Sr2FeNbO6 [C2/m], +2.4% uniaxial strain along [010] by r2SCAN (remark: not the ground state) => net spin moment 0.50 μB/atom
Pt3Co [P4/nmm], using the CoMn3 cell parameters by HSE06 => net spin moment 0.50 μB/atom; vs measured: unstrained Co0.25Pt0.75 (Pm-3m): saturation moment per atom 0.7 μB
AlMnRuZr [F-43m], uniaxial [001] strain of -0.8% by PBEsol => net spin moment 0.49 μB/atom
Sn4VTe10 [P-3m1], uniaxial [11-20] strain of -3%, laterally clamped by HISS => net spin moment 0.13 μB/atom
Ir3PuB2 [P6/mmm], ε_biax = +1.6% in the (0001) plane by LDA => net spin moment 0.86 μB/atom
Pt7Mn [Cmmm], ε_biax = +1.5% in the (001) plane by mBEEF => net spin moment 0.59 μB/atom
Mn3BaO4 [Cmmm] by HSE06 => net spin moment 1.38 μB/atom
ZrFeCo4 [F-43m], -3.6% biaxial strain in the (001) plane, other dimensions held by LDA => net spin moment 1.05 μB/atom
L21 AlCo2Nb, uniaxial [001] strain of -1.5% by LDA+SOC => net spin moment 0.42 μB/atom; vs measured: unstrained AlCo2Nb (L2_1, Fm-3m): saturation moment per atom 0.338 μB
Sc5FeTe4 [I4/m], at 0.5 GPa by r2SCAN => net spin moment 0.10 μB/atom
FeIr2Zn [P4/mmm], +1% biaxial strain in the (001) plane by optB88-vdW => net spin moment 0.00 μB/atom
MnAl2 [P4/mmm], spins parallel by LDA (remark: doubtful) => net spin moment 0.18 μB/atom
Mn2SbBi [R-3m] by PBEsol => net spin moment 1.87 μB/atom
In3Fe2 [P-3m1] by PBEsol => net spin moment 0.85 μB/atom
InCo2Ta [P4/mmm] by PBEsol => net spin moment 0.31 μB/atom
CoIrSc2 [Fm-3m] by PBEsol => net spin moment 0.07 μB/atom
Dy4SiSe3 [I4/mmm] by r²SCAN+SOC => net spin moment 2.30 μB/atom
SnZn2Fe3 [P-3m1] by PBEsol => net spin moment 0.93 μB/atom
La5TiSe4 [I4/m] by HSE06 => net spin moment 0.56 μB/atom
CoPt2W [Cmcm], at 4 GPa by r²SCAN+rVV10 => net spin moment 0.48 μB/atom
WCr4C4N [R-3m] by PBEsol => net spin moment 0.43 μB/atom
Al2Ni [Fm-3m], using the NiSi2 cell parameters by LDA (VWN) => net spin moment 0.00 μB/atom
Fe3RhPt2 [P3m1], on the lattice of Ru3RhPt2 by r2SCAN => net spin moment 1.69 μB/atom
GaFe12Ge3 [Imm2], ferromagnetic (010) planes stacked antiferromagnetically by r2SCAN => net spin moment 0.01 μB/atom
MnK2S2 [Ibam], uniaxial [100] strain of +1.5% by LAK => net spin moment 1.00 μB/atom
PtRhMnTa [Pmmm], ↑↑↓ spin order by PBEsol => net spin moment 0.20 μB/atom
full-Heusler GaCo2Zr by PBEsol => net spin moment 0.25 μB/atom
LiFeBr2I2 [C2], +1.5% biaxial strain in the (001) plane by HSEsol => net spin moment 0.00 μB/atom
AlFe [Pm-3m], strained +3% in shear between [001] and [110] by HSE06 (remark: doubtful: the cells may be in different spin or electronic states, so their differences needn't come from the stated change) => net spin moment 0.47 μB/atom
Pt3MnSe8 [C2/m] by r²SCAN+rVV10 => net spin moment 0.26 μB/atom
FeTl2Se2 [Ibam], using the K2FeSe2 cell parameters by r²SCAN+rVV10 => net spin moment 0.80 μB/atom
FeUAs2 [P4/nmm], uniaxial [100] strain of +2% by MS-B86bl => net spin moment 0.17 μB/atom